First-principles data

In experiments on MnGeO3 (Pbca), the volume is 12.07 Å³/atom (diffraction). Calculations on ilmenite-type MnGeO3 (R-3) with r2SCAN+U yield an average volume per atom of 10.5 Å3/atom.

When V2O5 (Pmmn) is measured, the band gap is 2.2 eV (indirect). Calculations on V2O5 (Cmcm) with r2SCAN yield a computed band-gap energy of 1.00 eV.

With the Hubbard-I limit (on PBEsol, with multiplets scaled to measurement), we obtain for LiYbCu2P2 (P-3m1) a valence state of the f-block ion (Hubbard-I limit) of 3 and a Hubbard-I charge-transfer energy ΔCT (filled bands → f shell) of 0.6 eV.

With r2SCAN+rVV10, we obtain for SnNBr (Pmmn) a density of 5.58 g/cm3, an energy relative to competing phases of 177 meV atom⁻¹ and a crystal binding energy relative to isolated atoms of 3.50 eV per atom.

With HSE06, we obtain for MgHg2ZnS4 (I-4) a computed minimum vertical gap between the valence and conduction bands of 1.94 eV.

Calculations on BaZnBi2 (I4/mmm) with r2SCAN with spin-orbit coupling yield a signed inversion gap at the r2SCAN level (positive if normal, negative if inverted) of 0.36 eV.

With r2SCAN+rVV10, we obtain for infinite-layer SrFeO2 (P4/mmm) a formation enthalpy of -2.29 eV per atom.

With a learned potential, on a structure that the potential relaxed and DFT didn't, we obtain for ordered Ga0.5Al0.5Te (R3m) a volume of the MLFF-optimized structure without DFT optimization of 30.14 Å3/atom, an E_f (MLIP energy and geometry, not DFT-relaxed) of -0.468 eV per atom and a MLIP energy above competing phases (MLIP-relaxed structure, no DFT relaxation) of 6 meV atom⁻¹.

Calculations on Ni3Sb (P63/mmc) with PBEsol yield an electrical resistivity at 300 K of 17.2 uOhm cm.

Experiment gives Lu2NiSn6 (Cmmm) a volume of 23.24 Å³/atom (diffraction). With r2SCAN+rVV10, we obtain for Lu2NiSn6 (Cmmm) an average volume per atom of 23.0 Å3/atom.

With HSE06, we obtain for RbNa2AuO2 (Pnnm) a computed band-gap energy of 3.46 eV.

With r2SCAN+U, we obtain for Ni2UO6 (C2/m) a density of 7.71 g/cm3 and an energy relative to competing phases of 87 meV atom⁻¹.